Simulation summary

In5Ga3Se8 (C2, #5) (keeping the In5Ga3Te8 lattice) was studied in DFT (PBEsol), where its calculated minimum direct band gap equals 1.152 eV. Pb2ZrSnO6 (P4/mmm, #123) (16 GPa) was studied in PBE0@PBE, where its calculated minimum direct band gap equals 4.257 eV. MgHfO3 (P4mm, #99) (keeping the MgTiO3 lattice) was studied in HSE06 hybrid DFT, where its calculated minimum direct band gap equals 4.165 eV. Within GW (G₀W₀@PBE), SiSe2 (I-42d, #122) is found to have a calculated minimum direct band gap of 3.721 eV. A free-standing 2D crystal of Zr3Se5S was studied in HSE03, where its calculated minimum direct band gap equals 1.820 eV. CdZn3Se4 (Pm, #6) was studied in r2SCAN meta-GGA, where its calculated minimum direct band gap equals 1.613 eV. As measured, CdZn3Se4 (alloy, F-43m) has a band gap of 2.46 eV (film, 15 K, photoluminescence). ScInN2 (R-3m, #166) ((0001) biaxial strain, ε = -0.8%) was studied in HSEsol, where its calculated minimum direct band gap equals 3.832 eV. Within PBE+D3, rock-salt NaBr (4.5 GPa) is found to have a calculated minimum direct band gap of 4.662 eV. Experimentally, NaBr (NaCl structure, Fm-3m) at ambient pressure has a band gap of 7.5 eV (approximate value). Within HSE03, rock-salt NaH is found to have a calculated minimum direct band gap of 5.573 eV. Na2TiMoO6 (R3, #146) ((0001) biaxial strain, ε = +3%) was studied in HSEsol, where its calculated minimum direct band gap equals 3.298 eV. Within HSE06@PBE, HfZrO4 (Pc, #7) ((010) biaxial strain, ε = +2%) is found to have a calculated minimum direct band gap of 6.019 eV. Al2AsPO8 (P222, #16) was studied in PBE0@PBE, where its calculated minimum direct band gap equals 6.258 eV.